Simulation summary

r²SCAN predicts that Ca2HfZrO6 [P4/mmm] (remark: doubtful) has a reciprocal of the direction-averaged inverse hole effective mass of 1.319 mₑ.

PBEsol predicts that Ta$_{2}$TiVC$_{4}$ [C2/m, monoclinic] (+1.2% uniaxial strain along [010]) has a length of lattice vector a of 10.09 Å, a b of 3.114 Å, a lattice constant c of 5.315 Å, a volumetric mass density of 10.27 g/cm³, a mean nearest-neighbour distance of 2.150 Å and a d$_{min}$(Ta–first shell) of 2.184 Å.

PBEsol gives pyrochlore calcium pyrotantalate (+1.5% biaxial strain in the (111) plane) an atomic volume of 13.2 Å^3/atom. As measured, unstrained Ca2Ta2O7 (Fd-3m) has a volume of 12.67 Å³/atom (diffraction).

PBEsol gives Nb [Im-3m] (+1.5% biaxial strain in the (001) plane, other dimensions held) a mean nearest-neighbour distance of 2.860 Å, a d$_{min}$(Nb–first shell) of 2.860 Å and a first-shell Nb bond distance (max.) of 2.860 Å.

PBE gives La$_{2}$PtAlSn$_{2}$ [Imm2, orthorhombic] (+0.8% biaxial strain in the (001) plane) an atomic volume of 27.2 Å^3/atom.

HSE06 gives In$_{2}$AlP$_{3}$ [P3m1, trigonal] a calculated direct band gap of 1.823 eV.

LDA predicts that MoZrN$_{2}$ [P$\bar{6}$m2, hexagonal] (remark: doubtful) has an average Fermi velocity of 2.696 10⁵ m/s.

HSEsol gives ε-iron monosilicide (-4.5% uniaxial strain along [111], other dimensions held) (remark: doubtful: the step to a band edge, which was taken from another method's bands, may not hold here) a calculated direct band gap of 1.252 eV. As measured, unstrained FeSi (P213) has a smallest direct gap of 0.08 eV (single crystal, 4.2 K, infrared reflectivity and THz spectroscopy).